| formula | symmetry | case | functional | remark | result | experiment |
|---|---|---|---|---|---|---|
| Pb<sub>5</sub>C<sub>2</sub>Ge<sub>2</sub>Sn | R3m, No. 160 | - | PET-MAD-S 1.6 (machine-learned potential) | - | V/N 25.9 A^3/atom | - |
| FeCo2Sb | I4/mmm | -1.5% biaxial strain in the (001) plane | LDA | - | density of states within about 0.2 eV of the Fermi energy 1.211 states/eV per atom; average Fermi velocity 2.056 10⁵ m/s; spin polarisation of the electronic states near the Fermi level -46.78 %; maximum atom-resolved spin moment 2.368 Bohr magnetons | - |
| ordered In<sub>0.2</sub>Ga<sub>0.8</sub>Sb<sub>0.4</sub>As<sub>0.6</sub> | R3m, No. 160 | - | LDA | doubtful: it includes the strain energy of another functional's geometry | formation enthalpy -0.17 eV per atom | - |
| ZrRuI<sub>6</sub> | P31m, No. 157 | - | PBEsol+DMFT | - | theoretical energy band gap 1.29 eV | - |
| ordered MoSi<sub>0.5</sub>Ge<sub>0.5</sub> | Pmmm, No. 47 | - | r2SCAN | - | formation enthalpy 0.15 eV per atom | - |
| TaNi2Al | Fm-3m | - | r2SCAN | - | crystallographic density D<sub>x</sub> 10.34 g/cm3; nearest-neighbor distance averaged over all atoms 2.570 Å; lattice parameter a 5.935 Å; average distance from the Ta site to its 8 nearest neighbors 2.570 Å | a = 5.96 Å |
| Cu<sub>2</sub>CdSiS<sub>4</sub> | Pc, No. 7 | - | r2SCAN | - | electron band mass 0.21 m_0 | - |
| Al<sub>4</sub>CN<sub>2</sub>O | I-42m, No. 121 | - | r2SCAN | - | lattice parameter a 4.391 Å; lattice parameter c 8.960 Å; crystallographic density D<sub>x</sub> 3.152 g/cm3; nearest-neighbor distance averaged over all atoms 1.907 Å | - |
| ordered Ga<sub>0.5</sub>Al<sub>0.5</sub>P<sub>0.25</sub>Sb<sub>0.25</sub>As<sub>0.5</sub> | Fmm2, No. 42 | - | revPBE0+SOC | - | longitudinal wave velocity of the polycrystalline aggregate 5.468 km/s; speed of sound (shear waves, polycrystal) 3.193 km/s; Debye temperature derived from elastic moduli 365.8 K | - |
| Cu2CdSnSe2Te2 | Fmm2 | - | PBEsol+D3(BJ) | - | density of states within about 0.4 eV of the Fermi energy 0.131 states/eV per atom | - |
| ScIr2CuB2 | Cmmm, No. 65 | - | PET-OMat-S (machine-learned potential) | - | bulk modulus B 208 GPa | - |
| AgIn2PSe2 | I-4m2 | - | PET-MAD-S 1.6 (machine-learned potential) | - | frequency of the lowest Γ-point optical mode (negative values denote imaginary frequencies) 31.41 cm^-1 | - |
| ordered GaP<sub>0.5</sub>Sb<sub>0.5</sub> | R3m, No. 160 | +1.2% biaxial strain in the (0001) plane | MACE-MPA-0 (machine-learned potential) | - | V/N 25.5 A^3/atom | - |
| TiRh<sub>4</sub>Al<sub>3</sub> | I4/mmm, No. 139 | - | PBEsol | - | V/N 13.5 A^3/atom | - |
| LaCuP<sub>2</sub> | I-4m2, No. 119 | - | PET-OMat-S (machine-learned potential) | without LO-TO splitting | top zone-centre optical mode 419 cm^-1 | - |
| MgAt<sub>2</sub> | P4<sub>2</sub>/nmc, No. 137 | - | HSE06+D3 | - | frequency of the lowest Γ-point optical mode (negative values denote imaginary frequencies) 13.36 cm^-1 | - |
| orthorhombic copper germanate | - | -1.5% uniaxial strain along [010] | r²SCAN+D3(BJ) | not the ground state; without LO-TO splitting | top zone-centre optical mode 869 cm^-1 | unstrained CuGeO3 (orthorhombic, Pmma): highest zone-centre phonon 880 cm⁻¹ (powder, 300 K, FT-Raman spectroscopy) |
| KBa<sub>2</sub>BiO | P4/mmm, No. 123 | - | HSE06 | - | formation enthalpy -1.55 eV per atom | - |
| Ti4O | Pm-3m | - | r2SCAN | - | density of states within about 0.2 eV of the Fermi energy 0.697 states/eV per atom | - |
| Sn<sub>4</sub>PbSe<sub>5</sub> | I4/m, No. 87 | - | PET-OMAD-S (machine-learned potential) | - | frequency of the lowest Γ-point optical mode (negative values denote imaginary frequencies) 10.18 cm^-1 | - |
| AgCuSn | P-6m2, No. 187 | - | r²SCAN-L | - | formation enthalpy 0.19 eV per atom | - |
| chalcopyrite silver gallium telluride | - | - | HSE06 | - | lattice parameter a 6.380 Å; lattice parameter c 12.14 Å; crystallographic density D<sub>x</sub> 5.817 g/cm3; nearest-neighbor distance averaged over all atoms 2.682 Å; shortest Ag–neighbor distance in the first coordination shell 2.799 Å; longest center-to-vertex distance in the Ag coordination polyhedron 2.799 Å | a = 6.29 Å (chalcopyrite, X-ray diffraction), density 6.05 g/cm³ (chalcopyrite, X-ray) |
| HfGeSe<sub>4</sub> | I4<sub>1</sub>/a, No. 88 | -1.2% uniaxial strain along [100] | r²SCAN+D3(BJ) | - | density of states within about 0.4 eV of the Fermi energy 0.221 states/eV per atom | - |
| PdAg5 | Cmmm | +2.4% biaxial strain in the (100) plane, other dimensions held | HSE06 | - | frequency of the lowest Γ-point optical mode (negative values denote imaginary frequencies) 79.77 cm^-1 | - |